Computed values

Experimentally, BN (hexagonal (layered), P63/mmc) has a smallest direct gap of 6.42 eV (film, 300 K, photocurrent excitation spectroscopy). According to HSE06, BN in F-43m (+2.4% uniaxial strain along [111]) has a calculated smallest direct gap of 9.793 eV.
At the HSE06+D3(BJ) level, InSbS3 in Cmc21, No. 36 (uniaxial [010] strain of -1.2%) (remark: without LO-TO splitting) shows a highest zone-center phonon of 334 cm-1.
According to SevenNet-l3i5 (machine-learned potential), B2Al2N3As in Pmm2, No. 25 (remark: doubtful: it relaxed to a cell whose proportions differ from the given one's by over 8%; without LO-TO splitting) has a highest zone-center phonon of 919 cm-1.
At the LDA level, Mn2YBiO6 in R3, No. 146 shows a largest spin moment on one atom of 3.751 μB.